Simulation summary

orthorhombic Ti₂Te (No. 63)
functional: HSE06 hybrid DFT
calculated energy band gap: 0.0 eV

trigonal ScAgS₂ (No. 156)
functional: DFT-LDA
calculated energy band gap: 1.4 eV

triclinic C₉H₅N (No. 2)
functional: HSE06+D3(BJ)
calculated energy band gap: 3.8 eV

monoclinic Ge₂H₁₂B₂N₂ (No. 14), pressurized to 4 GPa
functional: evGW0@PBEsol
calculated energy band gap: 5.5 eV

triclinic C₃Se₈ (No. 2), pressurized to 1 GPa
functional: HSE06+D3
calculated energy band gap: 1.8 eV

monoclinic KAuPSe₃ (No. 12), uniaxially strained by +1.2% along [100]
functional: ωB97X
calculated energy band gap: 6.5 eV
experiment: unstrained KAuPSe3 (C2/m): band gap 1.93 eV (powder, 295 K, diffuse reflectance absorption edge)

trigonal InGa₂Al₃As₆ (No. 156), uniaxially strained by +0.8% along [112̄0]
functional: DD-r2SCANH
calculated energy band gap: 1.3 eV

trigonal K₂AgF₃ (No. 164)
functional: PBEsol0
calculated energy band gap: 4.7 eV